We ran HSE on PbGaIO$_{6}$ in P312 and found that its calculated band gap is 3.36 eV.
We ran MS1 on Ir3Rh3Pt2Al8 in Fmm2 (Fmm2 order with 71% unlike pairs) and found that its density of states within about 0.4 eV of the Fermi level is 0.262 states/eV per atom.
When aluminium nitride (AlN) in F$\bar{4}$3m (shear strain of +3% between the [110] and [001] directions) is calculated with HSE, the calculated smallest direct gap is 5.449 eV, the hole mass (harmonic mean over directions) is 0.687 m_e, the energy relative to the unstrained cell is 5.719 meV/atom and the shear stress is 5.881 GPa. Experiment gives AlN (F-43m) a smallest direct gap of 5.93 eV (film, spectroscopic ellipsometry).
When Fe6GaMg in P4/mmm is calculated with r²SCAN, the bulk modulus is 148 GPa.
When La4CoBiSb in Amm2 is calculated with r²SCAN, the lattice constant a is 4.837 Å, the lattice constant b is 5.192 Å, the lattice constant c is 16.94 Å, the density is 7.381 g/cm³, the mean distance to the nearest neighbour is 2.906 Å and the shortest distance from La to its first shell of neighbours is 2.419 Å.
We ran HSE on Mg4SSe2Te in C222 (C222 order) and found that its formation energy is -1.33 eV per atom.
We ran HSE on Re$_{2}$S$_{2}$SeTe in Pm (remark: doubtful: it includes the strain energy of another functional's geometry) and found that its formation energy is -0.29 eV per atom.
When tungsten digermanide (WGe$_{2}$) in P6$_{2}$22 is calculated with BEEF-vdW, the formation energy is 0.21 eV per atom.
When Cd$_{4}$HfSc$_{3}$ in P4/mmm (fixed Sc$_{3}$HfZn$_{4}$ cell) is calculated with HSE03+SOC, the calculated band gap is 0.00 eV.
When W$_{3}$Se$_{2}$Te$_{4}$ in P$\bar{6}$m2 is calculated with rev-vdW-DF2, the formation energy is -0.18 eV per atom.
When AgCo$_{4}$WNb$_{2}$ in Pmmm is calculated with GGA-PBEsol, the density of states within about 0.2 eV of the Fermi level is 0.910 states/eV per atom.
We ran rigid-ion Morse (force field) on Ruddlesden–Popper Ti$_{2}$Sr$_{3}$O$_{7}$ in I4/mmm (-3% equibiaxial strain in (110)) and found that its volume is 12.6 Å³ per atom. As measured, unstrained Ti2Sr3O7 (I4/mmm) has a volume of 12.92 Å³/atom (diffraction).
When Pd$_{3}$Au$_{4}$Mn$_{2}$ in C2/m is calculated with PBEsol+DMFT (remark: not the ground state), the largest lasting moment of a d shell in the paramagnet is 4.048 μB and the largest instantaneous moment of a d shell is 4.124 μB.
When TiBaSb$_{2}$ in Cmcm is calculated with HSE12, the calculated band gap is 0.00 eV.
When Co2PdPtNi5 in P-1 (P-1 order with 0% unlike pairs) is calculated with HSE (remark: doubtful: it includes the strain energy of another functional's geometry), the energy relative to the Cm order is -4.117 meV/atom.
We ran HSE on Pb$_{3}$NiBa in I4mm (remark: without LO-TO splitting) and found that its highest zone-center phonon frequency is 163 cm⁻¹.
When SnHgNa$_{2}$SSe$_{3}$ in Cm is calculated with GGA-PBEsol, the formation energy is -0.61 eV per atom.
When AlFeNaH$_{6}$ in P312 (+1.5% (0001) biaxial strain, out-of-plane dimension fixed) is calculated with GGA-PBEsol, the energy relative to the unstrained cell is 1.912 meV/atom and the mean in-plane stress, positive in tension is 2.759 GPa.
We ran HSE on CrHfN in P4/nmm (+1% axial strain in the [001] direction) and found that its calculated band gap is 0.00 eV.
When InYOSe$_{2}$ in P4/nmm is calculated with GGA-PBEsol (remark: doubtful), the hole mass (harmonic mean over directions) is 0.440 m_e.
When CdGd$_{3}$Mg$_{2}$ in Cmmm is calculated with PET-OMat-S (machine-learned potential), the bulk modulus is 40 GPa.
We ran r²SCAN on BiNa$_{2}$LaS$_{4}$ in P$\bar{1}$ (-2% axial strain in the [001] direction) and found that its volume is 24.3 Å³ per atom.
We ran HSE on Al$_{2}$CoRu$_{2}$ in I4/mmm and found that its calculated band gap is 0.00 eV.
When Nb2MoCo in P4/mmm is calculated with r²SCAN, the formation energy is -0.11 eV per atom.
When iridium dinitride (IrN$_{2}$) in P2$_{1}$/c (-0.75% equibiaxial strain in (100)) is calculated with TM, the mean electron effective mass is 1.55 electron masses.
We ran MEAM (force field) on hcp nickel in P6$_{3}$/mmc (-2% equibiaxial strain in (10$\bar{1}$0)) and found that its lowest optical phonon at the zone centre (negative if imaginary) is 168.8 cm⁻¹.
We ran rVV10 on BiAs$_{7}$Se$_{12}$ in Pm and found that its mean electron effective mass is 0.24 electron masses.
When SnZnNa$_{2}$Se$_{4}$ in I$\bar{4}$2m (under 2 GPa) is calculated with LMBJ, the mean electron effective mass is 0.57 electron masses.
When C$_{6}$H$_{12}$N$_{4}$O$_{8}$Si in P$\bar{1}$ is calculated with rVV10 (remark: without LO-TO splitting), the highest zone-center phonon frequency is 3218 cm⁻¹.
We ran AM05 on CdNa$_{2}$GeS$_{4}$ in I$\bar{4}$2m and found that its mean electron effective mass is 0.26 electron masses.
We ran GGA-PBEsol on Mn$_{8}$VW$_{3}$ in P3m1 (+2.4% equibiaxial strain in (0001)) and found that its volume is 12.2 Å³ per atom.
We ran HSE on PuGe$_{2}$ in C2/c (+0.75% axial strain in the [001] direction) and found that its calculated band gap is 0.00 eV.